Computed values

We ran rVV10 on trigonal Sn<sub>3</sub>V<sub>2</sub>Se<sub>10</sub> in P-3m1 (pressure: 8 GPa) and found that its atomic volume is 21.5 Å^3/atom. We ran rVV10 on CTe2 in P42/mnm (at 2 GPa) (remark: doubtful: it relaxed to a cell whose proportions differ from the given one's by over 8%) and found that its atomic volume is 30.3 Å^3/atom. When orthorhombic CuCo<sub>2</sub>Mg<sub>2</sub>O<sub>5</sub> in Amm2 is calculated with PET-OMat-S (machine-learned potential), the atomic volume is 10.7 Å^3/atom. When monoclinic C<sub>8</sub>H<sub>7</sub>SbTe<sub>2</sub> in P2<sub>1</sub> ((001)-plane biaxial strain: -1%) is calculated with r2SCAN+D3(BJ), the atomic volume is 13.9 Å^3/atom. We ran HSE06+D3(BJ) on triclinic C<sub>18</sub>H<sub>10</sub>Te<sub>4</sub> in P-1 and found that its atomic volume is 12.6 Å^3/atom. When VPt in P4/mmm is calculated with MACE-MPA-0 (machine-learned potential), the atomic volume is 14.3 Å^3/atom. In the lab, VPt (P4/mmm) shows a volume of 14.08 Å³/atom (diffraction). When Sc5RhPd4 in P4/mmm (+1% biaxial strain in the (100) plane) is calculated with r2SCAN, the atomic volume is 17.9 Å^3/atom. We ran r2SCAN on TaV2C in Cmcm and found that its atomic volume is 11.8 Å^3/atom. When rhombohedral BiLuO<sub>3</sub> in R3c is calculated with MACE-MPA-0 (machine-learned potential), the atomic volume is 15.4 Å^3/atom. When RhAgCuAl5 in P3m1 is calculated with MACE-MPA-0 (machine-learned potential), the atomic volume is 15.7 Å^3/atom. We ran PBEsol on orthorhombic GeSiC in Ima2 and found that its atomic volume is 13.5 Å^3/atom. When trigonal Bi<sub>2</sub>Te<sub>3</sub> in P-3m1 ((0001)-plane biaxial strain: +1%) is calculated with HSE06+D3, the atomic volume is 36.0 Å^3/atom. In experiments on unstrained Bi2Te3 (R-3m), the volume is 33.95 Å³/atom (diffraction). We ran HSE06 on cubic Mn<sub>3</sub>Si in Pm-3n (remark: doubtful) and found that its atomic volume is 15.4 Å^3/atom. In the lab, Mn3Si (Fm-3m) shows a volume of 11.67 Å³/atom (diffraction). When monoclinic ZrTaCr<sub>2</sub>C<sub>4</sub> in P2/m is calculated with MACE-MPA-0 (machine-learned potential) (remark: not the ground state), the atomic volume is 10.1 Å^3/atom. We ran EAM (force field) on Fe7Pt in I4/mmm and found that its atomic volume is 11.6 Å^3/atom. We ran PBEsol+U on anatase TiO<sub>2</sub> in I4<sub>1</sub>/amd ((001)-plane biaxial strain: -1%) and found that its atomic volume is 11.5 Å^3/atom. As measured, unstrained TiO2 (I41/amd) has a volume of 11.36 Å³/atom (diffraction).